Simulation summary

With r2SCAN+rVV10, we obtain for rock salt GaN with Er on 41.7% of the cation sites (stress-free, one quasi-random Ga28Er20N48 cell) (remark: not checked against measurements) an a lattice parameter of 4.569 Å.
In experiments on HfSi2 (Cmcm), a = 3.677, b = 14.55, c = 3.649 Å (X-ray diffraction, on the paper's own axes). With r2SCAN, we obtain for C49 HfSi2 [Cmcm] (axes c < a < b) a unit-cell parameter a of 3.656 Å, a lattice constant b of 14.590 Å and a c-axis length of 3.641 Å.
With r2SCAN, we obtain for layered hexagonal (held flat) AlN with Ca on 8.33% of the cation sites and Si on 8.33% of the cation sites (clamped to the wurtzite phase's (0001) plane at +2% biaxial strain, one quasi-random Al40Ca4Si4N48 cell) (remark: not checked against measurements) an a lattice parameter of 3.208 Å and a unit-cell parameter c of 4.370 Å.
With r2SCAN+rVV10, we obtain for perovskite SrZrO3 with 2 Ca for Sr in 8 formula units (one quasi-random cell, stress-free, space group P21/m, pseudocubic axes a ≤ b ≤ c) (remark: not checked against measurements) a unit cell parameter a of 4.071 Å, a lattice constant b of 4.074 Å, a c-axis length of 4.086 Å, a volume per formula unit of 67.75 Å^3, a mean metal–anion–metal bridging angle between octahedra of 152.7 ° and a largest departure of a unit-cell angle from 90° of 0.8 °.
In the lab, Al3Nb (I4/mmm) shows a = 3.845, c = 8.601 Å (diffraction). With PBEsol, we obtain for D022 Al3Nb [I4/mmm, tetragonal] (D022 structure) a unit-cell parameter a of 3.823 Å and a c-axis length of 8.5681 Å.
Calculations on the perovskite modification of CaHfO3 ((110) film at +2% biaxial strain, space group Pnma, pseudocubic axes a ≤ b) with r2SCAN+rVV10 (remark: not checked against measurements) yield a unit cell parameter a of 3.970 Å, a lattice constant b of 3.970 Å, a c-axis length of 4.056 Å, a volume per formula unit of 63.86 Å^3, a mean metal–anion–metal bridging angle between octahedra of 146.5 ° and a largest departure of a unit-cell angle from 90° of 2.5 °.
Calculations on L10 TiGa [P4/mmm, tetragonal] with PBEsol yield a unit-cell parameter a of 2.778 Å and a c-axis length of 3.916 Å.
With LDA, we obtain for ZB Al0.75Sc0.25N containing 4.17% lutetium (cation basis) (stress-free, one quasi-random Al34Sc12Lu2N48 cell) (remark: not checked against measurements) an a lattice parameter of 4.486 Å.
With PBEsol, we obtain for wurtzite GaN with Mg on 8.33% of the cation sites and Hf on 8.33% of the cation sites ((0001) film at 0% biaxial strain, one quasi-random Ga40Mg4Hf4N48 cell) (remark: not checked against measurements) an a lattice parameter of 3.233 Å and a unit-cell parameter c of 5.200 Å.
With HSE06, we obtain for w-Al0.75Sc0.25N:(Ti,C) with Ti substituting 8.33% of cations and C substituting 8.33% of anions (stress-free, one quasi-random Al32Sc12Ti4C4N44 cell) (remark: not checked against measurements) an a lattice parameter of 3.262 Å and a unit-cell parameter c of 4.957 Å.
With r2SCAN, we obtain for wz-GaN with a cation-site In concentration of 8.33% ((0001) film at +3% biaxial strain, one quasi-random Ga44In4N48 cell) (remark: not checked against measurements) an a lattice parameter of 3.311 Å and a unit-cell parameter c of 5.149 Å.
With LDA, we obtain for perovskite SrHfO3 with 2 N for O and 1 O vacancy in 8 formula units (lowest arrangement found, stress-free, space group P1, pseudocubic axes a ≤ b ≤ c) (remark: not checked against measurements) a unit cell parameter a of 4.029 Å, a lattice constant b of 4.043 Å, a c-axis length of 4.066 Å, a volume per formula unit of 66.22 Å^3, a mean metal–anion–metal bridging angle between octahedra of 156.8 ° and a largest departure of a unit-cell angle from 90° of 0.3 °.
Calculations on GaN (wurtzite), Zn content 33.3% and Nb content 16.7% of cation sites (stress-free, one quasi-random Ga24Zn16Nb8N48 cell) with PBEsol (remark: not checked against measurements) yield an a lattice parameter of 3.258 Å and a unit-cell parameter c of 5.205 Å.
With r2SCAN+rVV10, we obtain for polar orthorhombic (Pca21) Hf0.5Zr0.5O2 with Sc on 12.5% of the cation sites and compensating vacancies on 3.12% of the O sites (stress-free, one quasi-random Hf14Zr14Sc4O62 cell) (remark: not checked against measurements) an a lattice parameter of 5.216 Å, a b of 5.044 Å and a unit-cell parameter c of 5.083 Å.
Calculations on NaCl-type AlN with Si on 18.8% of cation sites, compensated by 6.25% cation-site vacancies (stress-free, one quasi-random Al36Si9N48 cell) with LDA (remark: not checked against measurements) yield an a lattice parameter of 3.982 Å.
With HSE06, we obtain for AlN (wurtzite), Zn content 4.17% and Ta content 2.08% of cation sites (stress-free, one quasi-random Al45Zn2TaN48 cell) (remark: not checked against measurements) an a lattice parameter of 3.120 Å and a unit-cell parameter c of 4.985 Å.
With LDA, we obtain for GaN (wurtzite), Be content 12.5% and Sn content 12.5% of cation sites (stress-free, one quasi-random Ga36Be6Sn6N48 cell) (remark: not checked against measurements) an a lattice parameter of 3.153 Å and a unit-cell parameter c of 5.125 Å.
With LDA, we obtain for a zb-AlN supercell whose cation sublattice is 4.17% titanium and whose anion sublattice is 4.17% carbon (stress-free, one quasi-random Al46Ti2C2N46 cell) (remark: not checked against measurements) an a lattice parameter of 4.358 Å.
Calculations on wurtzite Al0.67Sc0.33N with Y on 16.7% of the cation sites ((0001) film at +1% biaxial strain, one quasi-random Al24Sc16Y8N48 cell) with r2SCAN+rVV10 (remark: not checked against measurements) yield an a lattice parameter of 3.438 Å and a unit-cell parameter c of 4.928 Å.
With r2SCAN, we obtain for polar orthorhombic (Pca21) Hf0.5Zr0.5O2 with Mg on 6.25% of the cation sites and compensating vacancies on 3.12% of the O sites (stress-free, one quasi-random Hf15Zr15Mg2O62 cell) (remark: not checked against measurements) an a lattice parameter of 5.236 Å, a b of 5.056 Å and a unit-cell parameter c of 5.092 Å.
Calculations on AlN (wurtzite), Zn content 25% and Ta content 12.5% of cation sites (stress-free, one quasi-random Al30Zn12Ta6N48 cell) with PBEsol (remark: not checked against measurements) yield an a lattice parameter of 3.192 Å and a unit-cell parameter c of 5.078 Å.
Calculations on ZnO (wurtzite) ((0001) film at 0% biaxial strain) with r2SCAN+rVV10 (remark: not checked against measurements) yield an a lattice parameter of 3.225 Å and a unit-cell parameter c of 5.197 Å.
Calculations on lanthanum-doped AlN, rocksalt phase, doping level 8.33% of cation sites (stress-free, one quasi-random Al44La4N48 cell) with r2SCAN+rVV10 (remark: not checked against measurements) yield an a lattice parameter of 4.216 Å.
With r2SCAN, we obtain for NaCl-type Zn0.67Mg0.33O with Ge on 2.08% of cation sites, compensated by 2.08% cation-site vacancies (stress-free, one quasi-random Zn30Mg16GeO48 cell) (remark: not checked against measurements) an a lattice parameter of 4.244 Å.
With r2SCAN, we obtain for a random fcc Ir0.5Rh0.5 solid solution an a0 of 3.823 Å, a ⟨r_Ir-Ir⟩, mean bond length of 2.701 Å, a ⟨d(Ir-Rh)⟩ of 2.703 Å and a ⟨r_Rh-Rh⟩, mean bond length of 2.707 Å.
In the lab, Ta2B (I4/mcm) shows a = 5.785 Å (CuAl2 type). With r2SCAN, we obtain for Ta2B [I4/mcm, tetragonal] (remark: the lattice has imaginary phonons at 295 K in one or more functionals) a unit-cell parameter a of 5.786 Å and a c-axis length of 4.864 Å.
With r2SCAN, we obtain for layered hexagonal phase of AlN with a boron cation fraction of 2.08%, constrained to stay flat (stress-free, one quasi-random Al47BN48 cell) (remark: not checked against measurements) an a lattice parameter of 3.272 Å and a unit-cell parameter c of 4.170 Å.
With r2SCAN, we obtain for YCoSi2 [Cmcm, orthorhombic] (axes c < a < b) a unit-cell parameter a of 4.024 Å, a lattice constant b of 16.167 Å and a c-axis length of 3.959 Å.
With PBEsol, we obtain for the perovskite modification of SrTiO3 ((110) film clamped to the lattice of BaSnO3, space group Cc, pseudocubic axes a ≤ b) (remark: not checked against measurements) a unit cell parameter a of 3.957 Å, a lattice constant b of 3.957 Å, a c-axis length of 4.122 Å, a volume per formula unit of 64.32 Å^3, a mean metal–anion–metal bridging angle between octahedra of 164.6 ° and a largest departure of a unit-cell angle from 90° of 4.9 °.
As measured, SrNiGe2 (Cmcm) has a = 4.429, b = 17.42, c = 4.2 Å (single crystal, single-crystal X-ray diffraction, on the paper's own axes). Calculations on SrNiGe2 [Cmcm, orthorhombic] (axes c < a < b) with r2SCAN yield a unit-cell parameter a of 4.406 Å, a lattice constant b of 17.157 Å and a c-axis length of 4.176 Å.
With RPBE, we obtain for Cd3In [Pm-3m, cubic] (remark: the lattice has imaginary phonons at 295 K in one or more functionals) a unit-cell parameter a of 4.680 Å.
Calculations on wz-Al0.67Sc0.33N with a cation-site Ga concentration of 16.7% (stress-free, one quasi-random Al24Sc16Ga8N48 cell) with PBEsol yield an a lattice parameter of 3.273 Å and a unit-cell parameter c of 5.040 Å.